First-principles data

| crystal | symmetry | system | method | remark | result | experiment |
|---|---|---|---|---|---|---|
| Bi3SbS3Te3 | Pm, No. 6 | atomically thin sheet, 2-layer | PBE+D3 | - | calculated E_g (direct) 0.567 eV | - |
| TiGe2O6 | C2, No. 5 | - | LDA | - | Hill-averaged shear modulus G_H 15.56 GPa; Hill-averaged Young's modulus 39.27 GPa; maximum phonon frequency at Γ (simulation cell) 948.9 cm⁻¹; E_mix (ref. GeO2 and TiO2, both P3221) -6.264 meV atom⁻¹; Poisson's ratio (Voigt–Reuss–Hill average) 0.262; polycrystalline longitudinal elastic wave velocity v_l 3.557 km s⁻¹ | - |
| ordered Cs2Hf0.5Zr0.5Br6 | R-3m, No. 166 | - | PET-OMat-S+D3(BJ) (machine-learned potential) | - | E_form -1.98 eV per atom | - |
| rock-salt yttrium mononitride | - | - | AM05 | doubtful: the gap is so narrow that the bands may be crossed or inverted | calculated band gap 0.12 eV | band gap = 1.5 eV |
| KPd2O3 | R-3m | Sr substituting for K, 1 in 8 | r2SCAN | - | calculated max. energy gap near E_F 0.231 eV | - |
| chromium metal | - | (001)-oriented film, ca. 10 Å thick, outermost chromium exchanged for manganese | PBE | doubtful | E_vac − E_F 3.42 eV | - |
| PdSn4 | Ccce, No. 68 | - | vdW-DF-cx | doubtful: it includes the strain energy of another functional's geometry | E_form -0.24 eV per atom | formation enthalpy = -135 kJ/mol |
| aluminum nitride(10-10) slab | - | d_slab = 8.1 Å | HSE06@PBE | - | calculated band gap 3.84 eV | bulk AlN (wurtzite, P63mc): band gap = 6.2 eV (298 K) |
| ordered Hg0.5Zn0.5S0.5Se0.5(11-20) slab | P3m1, No. 156 | d_slab = 4.0 Å | PBEsol | - | average nearest-neighbor distance ⟨d_NN⟩ 2.354 Å; film thickness measured between the outermost atomic centers 2.907 Å; shortest interatomic distance 2.237 Å | - |
| WSeTe | P63mc | sheet, 1 layer | rVV10 | - | energy of cleavage 0.48 J/m^2 | - |
| ordered In0.5Ga0.5As0.75Sb0.25(010) slab | Cm, No. 8 | d_slab = 10.6 Å | PBEsol | - | surface energy per unit area 0.51 J/m^2 | - |
| ordered W0.5Mo0.5S1.75Se0.25 | Pm, No. 6 | - | r2SCAN | doubtful: it includes the strain energy of another functional's geometry | E_form -0.90 eV per atom | - |